DFT results

Within LDA, double perovskite WMgBa2O6 is found to have a calculated bandgap energy of 2.82 eV.
antifluorite Rb2Te [Fm-3m] was studied in GW (G0W0 from LDA), where its calculated bandgap energy equals 3.29 eV. Measurements on Rb2Te (phase not stated) find a band gap of 3.3 eV.
Within HSE06@PBE, beta-cristobalite SiO2 [I-42d] (at 8 GPa) is found to have a calculated bandgap energy of 8.46 eV. Measurements on SiO2 (quartz, P3121) at ambient pressure find a band gap of 9.0 eV (approximate).
Hf3TiN4 [P4/mmm] (on the lattice of Hf3ZrN4) was studied in r2SCAN, where its calculated bandgap energy equals 0.00 eV.
NbWAl6 [Cmmm] was studied in PW91, where its calculated bandgap energy equals 0.00 eV.
Within HSE06@PBE, Zn2STe [R3m] (+2.25% biaxial strain in the (0001) plane) is found to have a calculated bandgap energy of 1.15 eV. Experiment gives unstrained ZnS0.5Te0.5 (alloy) a band gap of 2.36 eV.
ordered Cd0.5Zn0.5Se [P3m1, #156] (constrained to the MgZnSe2 lattice) was studied in PW91, where its calculated bandgap energy equals 0.86 eV. In experiments on unstrained Cd0.5Zn0.5Se (alloy, F-43m), the band gap is 2.1 eV (experimental value quoted from Adachi's 2009 compilation).
ε-FeSi (at a pressure of 6 GPa) was studied in HSE03 (remark: doubtful: the step to a band edge, which was taken from another method's bands, may not hold here), where its calculated bandgap energy equals 1.17 eV. Experiment gives FeSi (P213) at ambient pressure a band gap of 0.04 eV (approximate, correlated semiconductor, low-temperature gap).
Within HSE06, PbCs2Cl6 [Fm-3m, #225] ((001) biaxial strain, ε = -1.2%) is found to have a calculated bandgap energy of 2.46 eV.
Within PBEsol, Fe2LaP2 [I4/mmm, #139] is found to have a calculated bandgap energy of 0.00 eV. When it is measured, the band gap is 0 eV (a metal, no gap).
Within PBEsol, hexagonal LaCl3 is found to have a calculated bandgap energy of 4.03 eV. When LaCl3 (P63/m) is measured, the optical gap is 6.53 eV (10 K, luminescence excitation spectrum).
wurtzite AlN [P63mc, #186] (uniaxial strain ∥ [11-20]: -2.25%) was studied in HSE06, where its calculated bandgap energy equals 5.71 eV. Measurements on unstrained AlN (wurtzite, P63mc) find a band gap of 6.2 eV (298 K).
Within PBE0, Si2N2O [Cmc21, #36] (at a pressure of 1.5 GPa) is found to have a calculated bandgap energy of 7.39 eV.
3C-GaP (biaxially strained by +1.6% in the (001) plane, cell otherwise fixed) was studied in HSE06@PBE, where its calculated bandgap energy equals 2.14 eV. In experiments on unstrained GaP (zincblende, F-43m), the band gap is 2.2 eV (300 K).
WGe2Ru [Fm-3m] was studied in PBEsol, where its calculated bandgap energy equals 0.00 eV.
Within HSE06@PBE, O3-RhNaO2 [R-3m, #166] ((0001) biaxial strain, ε = -1.5%) is found to have a calculated bandgap energy of 3.16 eV. When unstrained RhNaO2 (R-3m) is measured, the band gap is 1.8 eV (298 K, UV-vis diffuse reflectance).
ordered Al0.5In0.5N [R-3m, #166] was studied in HSE06, where its calculated bandgap energy equals 3.17 eV. Experiment gives Al0.5In0.5N (alloy, wurtzite, P63mc) an optical gap of 2.56 eV (film, sputtered on sapphire, degenerate n-type 10^20-10^21 cm-3, Burstein-Moss shifted).
zinc-blende AlAs [F-43m] (-2.4% uniaxial strain along [110]) was studied in PBEsol, where its calculated bandgap energy equals 1.12 eV. Experimentally, unstrained AlAs (zinc blende, F-43m) has a band gap of 2.2 eV (300 K).
AlBN2 [R3m, #160] ((11-20) biaxial strain, ε = -1%) was studied in PBE0@PBE, where its calculated bandgap energy equals 5.08 eV.
Hf2TiTaN4 [I-4m2] was studied in PBEsol, where its calculated bandgap energy equals 0.00 eV.
CsSrCl3 [Pm-3m] (on the lattice of CsCdCl3) was studied in HSE06@PBE, where its calculated bandgap energy equals 7.03 eV.
cuprite (Cu2O) ((001) biaxial strain, ε = -0.5%) was studied in HSEsol, where its calculated bandgap energy equals 2.07 eV. Experimentally, unstrained Cu2O (Pn-3m) has a band gap of 2.1 eV (298 K).
Within PBEsol, MoVC [R3m, #160] is found to have a calculated bandgap energy of 0.00 eV. In experiments on MoVC (hexagonal), the band gap is 0 eV (a metal, no gap).
Within LDA, VTaC2 [P-6m2, #187] (constrained to the TaNbC2 lattice) is found to have a calculated bandgap energy of 0.00 eV.